{"formula": "scandium disilicate (Sc₂Si₂O₇)", "sg": "P2₁/c, No. 14", "xc": "DFT-r2SCAN", "formation energy [eV/atom]": -3.38}
{"formula": "Zr3Ni4Si4", "sg": "Immm", "xc": "r2SCAN, quasi-harmonic to first order", "mean linear thermal expansion at 300 K by r2SCAN [10⁻⁶/K]": 8.5, "mean linear thermal expansion from 300 to 1000 K by r2SCAN [10⁻⁶/K]": 9.4, "mean Grüneisen parameter at 300 K by r2SCAN": 1.73, "thermal pressure coefficient at 300 K by r2SCAN [MPa/K]": 4.51}
{"formula": "scandium manganese hydride (Sc₂MnH₆)", "sg": "Fm-3m, No. 225", "xc": "DFT-r2SCAN", "magnetic moment [μB/atom]": 0.07}
{"formula": "yttrium rhodium germanide (Y₂RhGe)", "sg": "Amm2, No. 38", "xc": "DFT-r2SCAN", "volume [Å³/atom]": 22.2}
{"formula": "indium gallium phosphide (In₃GaP₄)", "sg": "P-43m, No. 215", "xc": "Boltzmann equation in r2SCAN+rVV10", "share of the lattice thermal conductivity that is tunnelling between modes at 300 K by the Boltzmann equation in r2SCAN [%]": 0.39, "ratio of the best direction's lattice thermal conductivity to the worst's at 300 K by the Boltzmann equation in r2SCAN": 1.00, "lattice thermal conductivity in its worst direction at 300 K by the Boltzmann equation in r2SCAN [W/(m K)]": 47.47, "mean width of the phonons, as a share of their frequency, at 300 K by the Boltzmann equation in r2SCAN [%]": 0.27, "mean lattice thermal conductivity in r2SCAN with dispersion forces at 300 K [W/(m K)]": 47.5}
{"formula": "zirconium tungstate (ZrW₂O₈)", "sg": "C2/c, No. 15", "xc": "DFT-HSE06", "computed band gap [eV]": 4.77, "measured": "ZrW2O8 (P213): optical gap 4.0 eV (at an unstated temperature)"}
{"formula": "BN₂Zr₄", "sg": "R-3m, No. 166", "xc": "DFT-r2SCAN", "remark": "the magnetic order is undecided", "magnetic moment [μB/atom]": 0.05}
{"formula": "strontium copper silicide (SrCu₄Si)", "sg": "Cmmm, No. 65", "xc": "r2SCAN, for the best-conducting or the mean polarisation", "remark": "above a zero of ε1 at 2.56 eV that is too damped to count", "energy of the lowest plasmon for the best-conducting or the mean polarisation [eV]": 12.66}
{"formula": "SSc₆Te₂", "sg": "P2₁/c, No. 14", "xc": "DFT-r2SCAN", "resistivity at 300 K [μΩ cm]": 197.0}
{"formula": "Ag₂CdGeS₄", "sg": "I-4, No. 82", "xc": "r2SCAN+rVV10", "density [g/cm³]": 4.84, "energy above competing phases [meV/atom]": -7, "cohesive energy [eV/atom]": 3.42, "measured": "Ag2CdGeS4 (orthorhombic): density 4.827 g/cm³ (calculated from X-ray cell)"}
{"formula": "cesium platinum oxide (CsPt₄O₈)", "sg": "C2/m, No. 12", "xc": "DFT-HSE06", "volume [Å³/atom]": 18.8}
{"formula": "Sb₄Se₃Te₃", "sg": "Pmc2₁, No. 26", "xc": "r2SCAN with independent particles and HSE06's gap", "spread of the onset of absorption between polarisations [eV]": 0.07, "electronic permittivity by independent particles": 21.21, "limiting solar efficiency of a film 500 nm thick [%]": 22.4, "absorption coefficient at 589 nm [per μm]": 53.43}